First-principles data

1. ZrSnS4 (space group P2/m, no. 10): PET-OMat-S+D3(BJ) (machine-learned potential) Hill shear modulus 23.01 GPa, VRH Young's modulus 57.94 GPa, ν_VRH 0.259
2. molybdenum mononitride (space group P63/mmc, no. 194), Mn(Mo) (site 2 of 2), 1-in-16 replacement: DFT-PBE density of states within about 0.4 eV of the Fermi energy 0.440 states/eV per atom, electron spin polarization in an energy window around E_F 2.44 %, total magnetic moment per cell 2.741 Bohr magnetons, largest local magnetic moment (spin contribution) 3.037 Bohr magnetons
3. alpha-disodium disulfide: DFT-PBEsol highest phonon frequency at q = 0 for the cell used in the calculation 468.4 1/cm
4. HfZrSSe3 (space group Pm), sheet, 2 layers: HSE06@PBE electron affinity χ 4.83 eV
5. BaPtSi3 (space group I4mm, no. 107), neutral Si(Pt), 25-atom simulation cell: DFT-PBEsol density of states within about 0.4 eV of the Fermi energy 0.281 states/eV per atom
6. Al2Cu (space group P-3m1, no. 164), Sn(Al), in-plane biaxial strain of +2%, (0001) orientation (pseudocubic {111}), 1-in-18 substitution: DFT (LDA) (remark: doubtful: it includes the strain energy of another functional's geometry) substitutional energy 0.56 eV
7. HgZn3S2Se2 (space group Amm2, no. 38): PBE+D3 (remark: doubtful) average high-frequency dielectric constant 7.872
8. Ge3Si13 (space group Pm, no. 6), Ga(Si) (site 7 of 13), doped with 7.69% gallium: DFT-r2SCAN computed widest band gap in the vicinity of the Fermi level 0.216 eV, computed HOMO-LUMO energy gap ΔE_HL 0.000 eV
9. Sc4IrCuZn2 (space group R-3m), Y substituting for Sc (next to 1 Cu, 3 Ir and 4 Zn), 1 in 16: optB88-vdW (remark: doubtful: the average over energy may be far from the value at the Fermi level itself, and can even change the other way) density of states within about 0.4 eV of the Fermi energy 0.672 states/eV per atom
10. Si3CGe2 (space group P3m1, no. 156), (11-20) face, film 5.4 angstroms in thickness: DFT-PBEsol E_vac − E_F 4.86 eV
11. 3R-MoS2 (space group R3m), sheet, 3 layers: DFT (LDA) (remark: doubtful) ionisation energy 5.41 eV [experimental value: MoS2 (2H monolayer, P63/mmc): ionisation energy = 6.02 eV (monolayer, UPS)]
12. ScCu3In2O6 (space group C2/m, no. 12), (010) face, film 4.9 angstroms in thickness: DFT-PBE (remark: doubtful: it includes the strain energy of another functional's geometry) surface formation energy 0.89 J/m2
13. Si7Ge (space group P-43m, no. 215): GFN1-xTB (tight binding) bulk modulus B 82 GPa
14. CoNiAl5 (space group Cm, no. 8): DFT-r2SCAN density of states within about 0.2 eV of the Fermi energy 0.469 states/eV per atom
15. L10 CuNi (space group P4/mmm), (110) surface, 15.7 Å film: DFT-PBEsol (remark: doubtful) density of states within about 0.2 eV of the Fermi energy 1.281 states/eV per atom
16. Sc2SeTe2, isolated sheet: DFT-PBEsol lattice constant a 4.008 Å, b-axis length 6.931 Å, average nearest-neighbor distance 2.765 Å, thickness d from the bottommost to the topmost atom 6.650 Å, mean bond length at the Te site for 3-fold coordination 2.900 Å
17. 4H-metallic silver (space group P63/mmc, no. 194), (0001) face, film 11.8 angstroms in thickness: PBE+rVV10L surface formation energy 1.00 J/m2 [experimental value: Ag (Fm-3m): mean surface energy = 1.14 J/m² (crystal-vapour)]
18. hexagonal lanthanum sesquioxide (space group P-3m1, no. 164): DFT-PBEsol static dielectric constant 26.2 [experimental value: static permittivity = 30 (hexagonal)]
19. InGaS2 (space group R3m, no. 160), isolated sheet, 1 monolayer: PBE+D3(BJ) (remark: doubtful) ionisation energy 6.55 eV
20. Hf3SnSe2S6 (space group C2/m): r²SCAN+D3(BJ) E_f -1.45 eV atom⁻¹
21. YNi2Si2 (space group I4/mmm, no. 139), (100) face, film 5.9 angstroms in thickness: DFT-PBE (remark: doubtful) density of states within about 0.2 eV of the Fermi energy 0.648 states/eV per atom
22. ScInN2 (space group P4/mmm, no. 123), O(N) (next to 2 In and 4 Sc), 1-in-16 replacement: DFT (LDA) (remark: doubtful) total magnetic moment per cell 0.000 Bohr magnetons, largest local magnetic moment (spin contribution) 0.000 Bohr magnetons
23. TiSnS2Se2 (space group P2/m): DFT (LDA) lowest Γ-point phonon frequency excluding acoustic modes (imaginary reported as negative) 48.85 1/cm
24. Ta2WSi6 (space group C222, no. 21), (001) face, film 6.5 angstroms in thickness: DFT-PBEsol E_vac − E_F 4.14 eV
25. WSSe (space group P-6m2), As substituting for Se, 1 in 8: DFT (LDA) computed widest band gap in the vicinity of the Fermi level 0.686 eV, computed HOMO-LUMO energy gap ΔE_HL 0.000 eV [experimental value: WSSe (P3m1): optical gap = 1.89 eV (film, 1 layer, 4 K, reflectance contrast and photoluminescence)]
26. Ag2Mg3Zn (space group P63/mmc, no. 194): DFT-r2SCAN computed band gap 0.00 eV
27. In3Ga2As5 (space group Imm2, no. 44): SevenNet-l3i5 (machine-learned potential) bulk modulus B 52 GPa
28. thorium nitride, slab model of the (001) surface, ca. 13 Å thick, outermost thorium exchanged for lanthanum: DFT-PBEsol E_vac − E_F 1.82 eV
29. AuAlV2O7 (space group C2, no. 5), W(V), 1-in-6 replacement: DFT-PBEsol substitutional energy 1.83 eV
30. RhCo (space group Pmmn, no. 59): SevenNet-0 (machine-learned potential) lowest Γ-point phonon frequency excluding acoustic modes (imaginary reported as negative) 89.22 1/cm
31. Y3Ti3Al2C2 (space group Cmm2, no. 35): DFT-PBE density of states within about 0.4 eV of the Fermi energy 0.676 states/eV per atom
32. SiC (space group Cmc21), under +2% of biaxial strain in the (11-20) plane: GFN1-xTB (tight binding) computed widest band gap in the vicinity of the Fermi level 2.401 eV, computed HOMO-LUMO energy gap ΔE_HL 2.401 eV [experimental value: unstrained SiC (6H, P63mc): band gap = 2.9 eV (300 K, indirect)]